GaAl2PAs2 (P3m1), under 4.5 GPa pressure by DFT-PBEsol (remark: without LO-TO splitting) → highest-frequency Γ mode without LO–TO splitting 441 1/cm
PtNiGeSi (Pmn21), +2.25% biaxial (100) strain at constant perpendicular cell length by DFT-PBEsol → mean NN distance 2.396 Å, shortest Ni–neighbor distance in the first coordination shell 2.440 Å, maximum distance from Ni to its first-shell neighbors 2.982 Å
Pb3Ge7 (R3m) by rev-vdW-DF2 → DOS near EF (about ±0.2 eV) 0.171 states/eV per atom
AuAg2 (Fm-3m) by MACE-MPA-0 (machine-learned potential) → elastic stiffness constant C11 55.61 GPa, elastic stiffness constant C12 61.76 GPa, elastic stiffness constant C44 -2.99 GPa
Mo2SeTe3 (P3m1) by rVV10 → wavenumber of the lowest-lying optical phonon at the Brillouin zone centre (negative if imaginary) 22.95 1/cm
orthorhombic barium chloride (Pnma), under biaxial strain of +1.5% in the (100) plane by DFT-PBEsol → E_strained − E_unstrained 2.049 meV/atom, mean biaxial stress (tension positive) 0.779 GPa
Ge13C3 (Cm) by GFN1-xTB (tight binding) (remark: doubtful: it relaxed to a cell whose proportions differ from the given one's by over 8%) → isotropic shear modulus μ (Hill approximation) 27.43 GPa, Young's modulus E in the Hill approximation 72.82 GPa
14H-SiC (P3m1), -1.5% biaxial strain in the (10-10) plane by GFN1-xTB (tight binding) → E_strained − E_unstrained 7.363 meV/atom, mean biaxial stress (tension positive) -7.073 GPa
Al2AsSb (P3m1) by PET-OMat-S+D3(BJ) (machine-learned potential) → elastic stiffness constant C44 26.15 GPa, VRH Poisson's ratio 0.282, hardness (Vickers, empirical estimate) 4.753 GPa, aggregate compressional wave velocity VP 5.081 km/s, isotropic aggregate VS 2.797 km/s, Debye temperature from elastic constants 313.9 K
PtCu (P3m1) by PET-MAD-S 1.6 (machine-learned potential) → mean atomic volume 13.6 Å3/atom
titanium dioxide (P3121), +1.6% [1-100] uniaxial strain, lateral dimensions fixed by GFN1-xTB (tight binding) → E_strained − E_unstrained 1.092 meV/atom, axial stress under uniaxial loading (tensile positive) 1.276 GPa
W (Fm-3m) by DFT-PBE → mean atomic volume 16.5 Å3/atom [observed: W (Im-3m): volume 15.85 Å³/atom (diffraction)]